DFT results

| formula | space group | system | functional | remark | result | measured |
|---|---|---|---|---|---|---|
| tetragonal silicon disulfide | - | - | PBEsol on HSE06 bands with spin–orbit coupling | - | electron mobility averaged over all directions at 300 K 131.3 cm² V⁻¹ s⁻¹; basal-plane electron mobility at 300 K 119.5 cm² V⁻¹ s⁻¹; c-axis electron mobility μ_n (300 K) 154.8 cm² V⁻¹ s⁻¹; μ_p at 300 K (isotropic average) 23.08 cm² V⁻¹ s⁻¹; μ_h,ab (300 K) 23.26 cm² V⁻¹ s⁻¹; μ_h along c at 300 K 22.71 cm² V⁻¹ s⁻¹ | - |
| InGa2BAsP3 | Cm | - | HSEsol+SOC | - | hole effective mass (harmonic mean over directions) 0.229 mₑ; mixing energy relative to InGa2BAs4 and InGa2BP4 in the Cm structure 32.52 meV/atom | - |
| monoclinic Y2VFeO2Se4 | C2/m, no. 12 | - | HSE06 | doubtful | mixing energy relative to YVOSe2 and YFeOSe2 in the C2/m structure 23.34 meV/atom | - |
| TaWGeSi3 | P4mm | +1.6% biaxial strain in the (100) plane | PET-MAD-S 1.6 (machine-learned potential) | - | E_strain 9.082 meV/atom; average in-plane stress (tensile positive) 6.178 GPa | - |
| orthorhombic Ag3P (silver phosphide) | Pmmn, no. 59 | - | MACE-MPA-0 (machine-learned potential) | without LO-TO splitting | ω_max(Γ) 177 cm⁻¹ | - |
| V3PtB4 | Pmmm | - | RPA@r²SCAN | - | E_form -0.69 eV per atom | - |
| trigonal Na2LiRhH6 | P-3m1, no. 164 | - | PBEsol | - | lowest q = 0 optical phonon frequency ν_opt (minus sign if imaginary) 132.7 cm⁻¹; ⟨ε_∞⟩ 3.276; long-wavelength refractive index n_∞ averaged over polarisation directions 1.810; linear birefringence (e-ray index minus o-ray index) 0.016 | - |
| orthorhombic PbZnSn2Se4 | Pmmm, no. 47 | - | HSE06 | - | theoretical band gap 0.00 eV | - |
| cubic CoMn | Pm-3m, no. 221 | - | PBEsol | - | magnetic moment per atom 2.00 μB/atom | - |
| HgZnTe2 | P-4m2 | - | WC | - | mean atomic volume 32.1 Å³/atom | - |
| monoclinic BiNbO4 (bismuth niobate) | P2/c, no. 13 | - | HSE12s+SOC | - | mean atomic volume 13.0 Å³/atom | BiNbO4 (P-1): volume 13.55 Å³/atom (diffraction) |
| monoclinic YAgSn2S4 | P2/m, no. 10 | [001] axis strained uniaxially by +2% | r2SCAN | - | longest Y–neighbour distance in the first coordination sphere 2.773 Å; average lateral strain -0.715 % | - |
| cubic MgNiCuSn | F-43m, no. 216 | - | HSE06 | - | electronic DOS in a window of about ±0.2 eV centered on the Fermi energy 0.223 states/eV per atom; average v_F 11.81 10⁵ m/s; modulus of rigidity (Hill average) 45.23 GPa; aggregate Young's modulus Y (VRH) 118.7 GPa; elastic stiffness c11 133.1 GPa; elastic stiffness c12 91.37 GPa | - |
| cubic ZnSnF6 (zinc hexafluorostannate) | Fm-3m, no. 225 | - | PET-MAD-S 1.6 (machine-learned potential) | - | E_form -2.68 eV per atom | - |
| monoclinic Y4CSeS2 | P2/m, no. 10 | - | PBEsol | - | electronic DOS in a window of about ±0.2 eV centered on the Fermi energy 0.282 states/eV per atom; modulus of rigidity (Hill average) 65.62 GPa; aggregate Young's modulus Y (VRH) 161.5 GPa; ν (Hill average) 0.231; polycrystalline P-wave velocity 5.966 km s⁻¹; isotropic aggregate V_S 3.529 km s⁻¹ | - |
| orthorhombic KAlSeTe | I212121, no. 24 | [010] axis strained uniaxially by +1.2% | PBEsol | - | mean atomic volume 31.9 Å³/atom | - |
| tetragonal Ti3Ir2Pt | P4/mmm, no. 123 | (001) plane strained biaxially by +2.4%, remaining dimensions unchanged | PET-OMAD-S (machine-learned potential) | without LO-TO splitting | ω_max(Γ) 278 cm⁻¹ | - |
| rhombohedral CoPdGe4 | R-3m, no. 166 | - | PBEsol | without LO-TO splitting | ω_max(Γ) 247 cm⁻¹ | - |
| tetragonal HfTiAgCu | P4mm, no. 99 | - | HISS | - | theoretical band gap 0.00 eV | - |
| monoclinic CaHOAt | C2/m, no. 12 | - | PBEsol | - | E_form -1.86 eV per atom | - |
| LaNiGe | I41md | on the lattice of LaIrGe | HSE06 | - | theoretical band gap 0.00 eV | - |
| rhombohedral TiSiC2 | R3m, no. 160 | - | PET-OMat-S (machine-learned potential) | - | modulus of rigidity (Hill average) 66.55 GPa; aggregate Young's modulus Y (VRH) 176.8 GPa; elastic stiffness c11 315.5 GPa; elastic stiffness c12 99.17 GPa; elastic stiffness c13 92.91 GPa; elastic stiffness c33 347.7 GPa | - |
| tetragonal SnAlSe | P4/nmm, no. 129 | - | optB88-vdW | - | electronic DOS in a window of about ±0.2 eV centered on the Fermi energy 0.386 states/eV per atom | - |
| orthorhombic HfNbTi2C4 | Cmmm, no. 65 | - | optB88-vdW | - | mean atomic volume 11.1 Å³/atom | - |